Task: estimate the r²SCAN result for orthorhombic gadolinium scandate (+2% uniaxial strain along [100]) (remark: without LO-TO splitting).
Answer: highest zone-center phonon frequency 653 cm-1
When unstrained GdScO3 (Pnma) is measured, the highest zone-centre phonon is 669 cm⁻¹ (single crystal, polarized Raman scattering at room temperature).

Task: estimate the LDA result for TiRhPtAl [I-4m2] (on the lattice of TiCoPtAl) (remark: doubtful: the average over energy may be far from the value at the Fermi level itself, and can even change the other way).
Answer: density of states within about 0.2 eV of the Fermi level 0.492 states/eV per atom

Q: What does LDA give for AlB2-type tantalum diboride [#191]?
A: The volume is 8.9 Å³/atom.
Experiment gives it a volume of 8.90 Å³/atom (diffraction).

Task: estimate the r²SCAN+D3(BJ)-ATM result for Al₃GaSiO₈ [#8].
Answer: mean electronic relative permittivity 3.037 and long-wavelength refractive index (mean over directions) 1.743

Q: What does r²SCAN+rVV10 give for Zr₃SSeTe₄ [#156] (-1% biaxial strain in the (0001) plane) (remark: without LO-TO splitting)?
A: The highest zone-center phonon frequency is 288 cm-1.

Q: What does LDA give for Be2Si2Bi3Sb [C2]?
A: The computed band gap is 0.22 eV.

Task: estimate the HSE06 result for In2Ga3P5 [R3m].
Answer: computed smallest direct gap 1.635 eV and hole mass (harmonic mean over directions) 0.257 m_e
Experiment gives Ga0.6In0.4P (alloy, F-43m) an optical gap of 1.85 eV (approximate, 3.5-4 nm film made by ion implantation on GaP(111), optical absorption).

Task: estimate the PBEsol result for In₂Ga₂N₃Sb [#160].
Answer: elastic constant C33 162.0 GPa, elastic constant C44 22.14 GPa, Poisson's ratio (Hill average) 0.367, longitudinal speed of sound in a polycrystal 4.510 km/s, transverse speed of sound in a polycrystal 2.066 km/s and elastic Debye temperature 269.3 K